{"compound": "hydroxylated (001) face of anatase-phase TiO2 bearing 4.7 terminal OH groups per square nanometer", "system": "N atom (in NH4, which has no bond to the surface; bonded to 4 H; donating 3 H bonds to O) of reacted NH3 (turned into NH4 (with H from the slab, with no bond to the surface)), coverage 0.78 per nm²", "method": "PBEsol ΔSCF on r²SCAN+rVV10 geometries", "remark": "the real surface's full reconstruction is left out; other products may be lower", "E_B(N 1s) (adsorbate-free surface E_vac = 0, calibrated to one experimental line) [eV]": 407.33}
{"compound": "wurtzite gallium(III) nitride", "space_group": "P63mc", "system": "interstitial W atom, net spin 2 μB at charge +2 and 1 μB at charge +1, in a metastable form at charge +1", "method": "DD-r²SCAN", "remark": "from an extrapolated curve; such barriers missed their lab check, and real ones can be far lower", "classical electron capture barrier at charge +2 from the configuration coordinate diagram [eV]": 0.00}
{"compound": "SiO2 (amorphous, Si:OH = 6:1, model formula Si36O75H6)", "system": "reaction Si-OH + H2 → Si-H + H2O of one molecule with one Si-OH bond, at one 1.62 Å bond picked as typical, with the attacked Si bonded to 4 O, and the leaving O to 1 H and 1 Si at an angle of 116° to the bond, at the transition state", "method": "r²SCAN+rVV10", "remark": "the glass is a bond-switching model", "q_Bader(attacked Si) [e]": 3.21, "net Bader charge on the departing O [e]": -1.34, "partial charge (Bader) on the attacking H of the molecule [e]": -0.55, "AIM charge on the hydrogen atom being transferred [e]": 0.50}
{"compound": "the second intermediate in the aqueous oxidation of the Si-H bond of Si(SiH3)(NH2)(OH)-H (a cluster model of silicon with nitrogen) by H2O2", "system": "3 further explicit waters, etchant at 1 mol/L, multistep oxidation; at this point: adduct", "method": "B3LYP-D4/C-PCM", "d(Si–H) for the bond to the leaving group [Å]": 1.485}
{"compound": "OH-terminated amorphous SiO2 (4.1 OH nm⁻²)", "system": "pinacolborane adsorbed, 1.45 nm² cell", "method": "transition-state theory on rev-vdW-DF2//r²SCAN+rVV10", "remark": "not checked against measurements; one patch of a glass that a learned potential made; the slab has a lower form", "Arrhenius activation energy for molecular desorption (250 °C) [eV]": 0.88, "log10 of the molecular desorption rate constant in s⁻¹ at 150 °C": 6.8, "log10 of the molecular desorption rate constant in s⁻¹ at 250 °C": 8.9, "log10 of the molecular desorption rate constant in s⁻¹ at 350 °C": 10.2, "log10 of the molecular desorption rate constant in s⁻¹ at 450 °C": 11.2}
{"compound": "monoclinic hafnia", "system": "Ti dopant on a Hf site adjacent to an interstitial H atom, charge +1, C1 symmetry, local vibrational mode: the highest of 2, mainly a stretch of O-H", "method": "r2SCAN meta-GGA", "fractional contribution of the defect's hydrogen atom to the kinetic energy of the mode": 0.94, "squared amplitude of the normalised mass-weighted eigenvector on one O atom at a distance of 0.97 Å from the defect H": 0.06}
{"compound": "CrB-type ZrAl", "space_group": "Cmcm", "system": "axes a < c < b", "lab value": "a = 3.353, b = 10.866, c = 4.266 Å (on the paper's own axes)", "method": "r2SCAN meta-GGA", "a [Å]": 3.369, "b-axis lattice constant [Å]": 10.904, "unit-cell parameter c [Å]": 4.275}
{"compound": "gaseous AsO(OH)2⁺", "system": "singlet, cation of: dihydroxooxoarsenic", "method": "ωB97X-D3(BJ)", "shortest centre–ligand As–O bond distance [Å]": 1.578, "longest centre–ligand distance r_max(As–O) [Å]": 1.674, "minimum bond angle θ(O–As–O) [degrees]": 101, "largest ∠O–As–O [degrees]": 129}
{"compound": "amorphous In-Ga-Zn oxide (In:Ga:Zn = 1:1:2)", "system": "O atom (bonded to 1 In and 2 Ga at 1.87 to 2.03 Å), defect-free, quenched sample 4", "method": "LAK on r²SCAN geometries", "remark": "such values missed their lab check; a learned potential made the glass", "¹⁷O quadrupolar coupling constant C_Q [MHz]": 5.09}
{"compound": "interstitial Ir in amorphous Ti42C17N41", "system": "relaxed from the largest voids, mean over sites", "method": "r2SCAN meta-GGA", "remark": "a learned potential made the glass", "Bader effective charge of Ir at its stable site, positive for electron loss [e]": -0.27, "atoms-in-molecules (AIM) volume of Ir at its stable site [Å^3]": 20.7, "local moment on the Ir atom at its resting site [Bohr magnetons]": 0.0, "first-neighbour distance of the Ir atom at its local energy minimum [Å]": 2.01}
{"compound": "the gas-phase dissociation FeH(CO)2⁺ → FeH(CO)⁺ + CO", "method": "ωB97M-V//ωB97X-D3(BJ)", "remark": "not checked against measurements; a ground state's spin is unsure; a structure keeps a stray imaginary mode", "energy of dissociation at 0 K [eV]": 0.99}
{"compound": "gaseous Me2SO2", "system": "name: dimethyl sulfone", "method": "ωB97M-V//ωB97X-D3(BJ)", "remark": "not checked against measurements; the ion is at best metastable; a dipole-bound anion wouldn't show in this basis", "adiabatic electron affinity (anion is a weakly bound complex of fragments) [eV]": -0.41}
{"compound": "clean Ru(0001)", "system": "reaction Hf(OtBu)4 → C16H35HfO4* + H* (by C-H scission; Hf(OtBu)4 = tetrakis(tert-butoxo)hafnium) at a full inhibitor layer of acetylacetone (enol) (bound by Hacac → C5H7O2* + ½ H2; 2.5 per nm²), less one molecule per cell,, 1.57 nm² cell, gas at 10 Pa", "method": "transition-state theory on optB88-vdW//r²SCAN+rVV10", "remark": "not checked against measurements; assumes that the H is carried off; with estimated vibrations", "log10 of the net turnover frequency in s⁻¹ at 150 °C, neglecting competing reactions": -0.3, "log10 of the net turnover frequency in s⁻¹ at 250 °C, neglecting competing reactions": -1.1, "log10 of the net turnover frequency in s⁻¹ at 350 °C, neglecting competing reactions": -1.8}
{"compound": "gallium zinc oxide (amorphous, 1 Ga per 5 Zn)", "system": "Ga atom (bonded to 4 O at 1.80 to 1.87 Å) (the higher in coupling of 2 such), defect-free, quenched sample 1", "method": "HSE06 on r²SCAN geometries", "remark": "such values missed their lab check; a learned potential made the glass", "⁷¹Ga C_Q [MHz]": 16.3}
{"compound": "SiH3OC(CH3)(CHC(CH3)(O))* → acac* + SiH3* on Rh(111)", "system": "acac: acetylacetonate", "method": "rev-vdW-DF2", "remark": "this method missed its lab check; the barrier may be far too high, as the path may not begin at the reactant's lowest pose; it probably has a faster way to split; no saddle was found on the path; a reactant or product has no intact minimum; further bonds break past the saddle", "peak energy of the proposed reaction pathway with respect to the gaseous reactant [eV]": -0.90}
{"compound": "interface-adjacent O vacancy in the SiO2/4H-SiC(11-20) heterostructure", "system": "0.0 Å into the amorphous SiO2 from interface 1, total charge 0, reaction: Si-Si + H2O → Si-OH + H-Si", "method": "HSE06 hybrid DFT", "remark": "one path at one site in one model; an end point may not be fully relaxed; may include a change elsewhere in the stack; the path dips below its start; not checked against measurements", "energy of the reaction-path starting point relative to the neutral site and H2O at infinite separation [eV]": 0.52}
{"compound": "aqueous species Co(CN)(H2O)5⁺", "system": "octahedral, quartet, ligand bound by 1 C; ligand, in any protonation state: cyanide", "method": "ωB97M-V/SMD//B3LYP-D4 with no outer waters", "E_HOMO [eV]": -10.033, "LUMO energy (may be a diffuse state) [eV]": 0.514, "Gibbs energy of solvation in a continuum solvent [kJ/mol]": -380.9, "μ about the COM [D]": 12.81}
{"compound": "orthorhombic ZrO2 (zirconium dioxide)", "space_group": "Pca21", "system": "interstitial C atom", "method": "DD-RSH-CAM", "remark": "a lower state may be missing; this method missed its lab check", "(4+/2+) transition level above the valence band [eV]": 3.63, "(4+/2+) transition level below the conduction band [eV]": 2.84, "(2+/0) transition level above the valence band [eV]": 4.11, "(2+/0) transition level below the conduction band [eV]": 2.35, "(0/2-) transition level above the valence band [eV]": 4.14, "(0/2-) transition level below the conduction band [eV]": 2.33}
{"compound": "GaN (P63mc) with Si on 6.25% of the Ga sites (2.7×10²¹ cm⁻³)", "system": "periodic array of neutral dopants, at the undoped r2SCAN lattice, no spin-orbit coupling", "method": "LAK on r²SCAN geometries", "remark": "the same calculation in HSE06 missed its lab check", "Burstein–Moss shift of the undoped host at the same electron concentration in the rigid-band approximation [eV]": 2.174, "optical mass for the same number of electrons added to the frozen bands of the undoped host [m_0]": 0.626, "unscreened Drude plasma frequency of the pure host with equivalent rigid-band electron doping [eV]": 2.46}
{"compound": "organosilicate glass (SiCOH) with 25% of its bridges as Si-CH2-Si (Si32C16O48H32 model)", "system": "reaction Si-C + H2O → Si-OH + H-C of one molecule with one Si-C bond, at one 1.86 Å bond picked for a low transition state, with the attacked Si bonded to 3 O and 1 C, and the leaving C to 2 H and 2 Si at angles of 110°, 110° and 112° to the bond", "method": "r²SCAN+rVV10", "remark": "barely checked against measurements; the glass is a bond-switching model; probably about 0.2 eV too low, to judge by coupled cluster on molecules", "saddle-point energy (isolated molecule + pristine glass taken as zero) [eV]": 1.47, "E_act with respect to the molecule's most favorable state next to the bond [eV]": 1.99}
{"compound": "amorphous In-Ga-Zn-O (In:Ga:Zn = 10:1:1)", "system": "O atom (bonded to 3 In; 3.93 Å from the defect) at interstitial H (charge -1; as H on metal; nearest metals In at 1.9 Å, In at 2.2 Å, In at 2.5 Å, In at 3.4 Å and In at 3.6 Å)", "method": "r2SCAN meta-GGA", "remark": "not checked against measurements; a learned potential made the glass; usually not the lowest form at this charge; includes a lasting rearrangement of the glass; without the cell's charged background, about 0.2 eV higher per unit of positive charge; with the core hole its sign may differ", "initial-state ΔBE(O 1s) vs. the O mean in the defect-free film [eV]": -0.42, "initial-state O 1s core-level shift (CLS) from the same atom's binding energy in the pristine structure [eV]": 0.17}
{"compound": "silicon–carbon bond scission by the HF2⁻ ion in water for SiC or SiCO modeled as the cluster Si(OH)3-CH2SiH3", "system": "6 further explicit waters, etchant at 1 mol/L, associative path", "method": "PBE0-D3(BJ)/SMD//B3LYP-D4", "remark": "this method missed its lab check", "Gibbs free energy of association of the separated reactants into the reactant complex at 25 °C [kJ/mol]": 5.6, "Gibbs free energy of the first transition state (Si-F bond formation) relative to the separated reactants at 25 °C [kJ/mol]": 68.2, "ΔG(separated reactants → intermediate adduct) at 25 °C [kJ/mol]": 51.1, "relative Gibbs energy of TS2 at 25 °C (Si-C cleavage and 3 H transfers, separated reactants = 0) [kJ/mol]": 143.7, "free energy of the product complex with respect to the isolated reactants at 25 °C [kJ/mol]": -76.4}
{"compound": "N occupying the oxygen site in amorphous 5:1:3 In-Ga-Zn oxide", "system": "at an O site originally bonded to Zn at 2.06 Å, In at 2.09 Å, In at 2.12 Å, In at 2.46 Å", "method": "DD-PBE0", "remark": "a learned potential made the glass; not checked against measurements, and a related check on crystals missed; a single hole may be bound too weakly; one site in one model", "(+/0) donor level below the conduction band [eV]": 1.03, "(0/-) acceptor level below the conduction band [eV]": 0.69, "(+/0) donor level above the valence band [eV]": 1.75, "(0/-) acceptor level above the valence band [eV]": 2.09}
{"compound": "interstitial H near the interface of Si0.5Ge0.5 on Si(001) with the Si0.5Ge0.5 coherently strained", "system": "1.4 Å into the Si0.5Ge0.5 from interface 1, bonded to 1 Ge + 1 Si at charge +1, bonded to 1 Si at charge -1", "method": "HSE06 hybrid DFT", "remark": "one site in one model; its depth differs with its charge; this method missed its lab check", "U_eff (q = 0) [eV]": -0.53}